First-principles data

tetragonal titanium indium nitride (Ti6In2N) (P4/mmm, tetragonal) was studied in GGA-PBEsol, where its average volume per atom equals 16 Å3/atom. Within PBEsol+D3, cubic cesium strontium cadmium chloride (Cs2SrCdCl6) (Fm-3m, cubic) (+0.8% (110) biaxial strain) is found to have an average volume per atom of 31 Å3/atom. orthorhombic intermetallic MgZn (Cmcm, orthorhombic) was studied in DFT-LDA, where its average volume per atom equals 17 Å3/atom. Within GGA-PBEsol, rocksalt GaP is found to have an average volume per atom of 16 Å3/atom. As measured, GaP (F-43m) has a volume of 20.24 Å³/atom (diffraction). Within GGA-PBEsol, tetragonal silver mercury indium telluride (Ag3Hg2In3Te8) (P-4, tetragonal) is found to have an average volume per atom of 33 Å3/atom. Pb4MgS5 (R-3m) (at 0.5 GPa) was studied in HSE, where its average volume per atom equals 25 Å3/atom. Within HSE, orthorhombic barium palladium antimonide (BaPdSb2) (Cmcm, orthorhombic) is found to have an average volume per atom of 28 Å3/atom. Within PET-OMAD-S (machine-learned potential), rhombohedral gold tin antimonide (AuSn2Sb) (R-3m, rhombohedral) is found to have an average volume per atom of 25 Å3/atom. monoclinic AuPS2 (Cm, monoclinic) (+1.6% [001] uniaxial strain) was studied in rVV10, where its average volume per atom equals 23 Å3/atom. Within PET-OMAD-S (machine-learned potential), triclinic KCdSbBr5Cl (P1, triclinic) is found to have an average volume per atom of 34 Å3/atom. Hg4STe3 (R3m) was studied in PET-OMAD-S (machine-learned potential), where its average volume per atom equals 32 Å3/atom. BaSrSi (F-43m) was studied in GGA-PBEsol, where its average volume per atom equals 38 Å3/atom. Within PET-OMat-S (machine-learned potential), ScInGa2N4 (Cm) is found to have an average volume per atom of 11 Å3/atom. Within HISS+SOC, monoclinic hafnium tantalum vanadium carbide (Hf2Ta3VC4) (C2, monoclinic) is found to have an average volume per atom of 13 Å3/atom. Within r2SCAN+SOC, TiCuAl4 (Cmmm) is found to have an average volume per atom of 18 Å3/atom. trigonal Nb4S5Se3 (P3m1, trigonal) was studied in HSE06+D3(BJ), where its average volume per atom equals 19 Å3/atom. trigonal HfNbSe3Te (P3m1, trigonal) was studied in r2SCAN+rVV10, where its average volume per atom equals 25 Å3/atom. Within WC, CsK2F3 (P-3m1) is found to have an average volume per atom of 21 Å3/atom. Within r²SCAN, monoclinic magnesium cadmium zinc sulfide (Mg2Cd2ZnS5) (Cm, monoclinic) is found to have an average volume per atom of 23 Å3/atom. orthorhombic GeSiO4 (Cmmm, orthorhombic) (+0.8% (010) biaxial strain) was studied in r²SCAN, where its average volume per atom equals 9 Å3/atom. Within GFN1-xTB (tight binding), cubic intermetallic Cu7Sn (Fm-3m, cubic) is found to have an average volume per atom of 14 Å3/atom. YPdAs (F-43m) was studied in GGA-PBEsol, where its average volume per atom equals 21 Å3/atom. double perovskite Ba2ScSbO6 was studied in HSE, where its average volume per atom equals 14 Å3/atom. Within PET-MAD-S 1.6+D3(BJ) (machine-learned potential), InSbS3 (C2/m) (+0.5% biaxial strain in the (100) plane) is found to have an average volume per atom of 24 Å3/atom.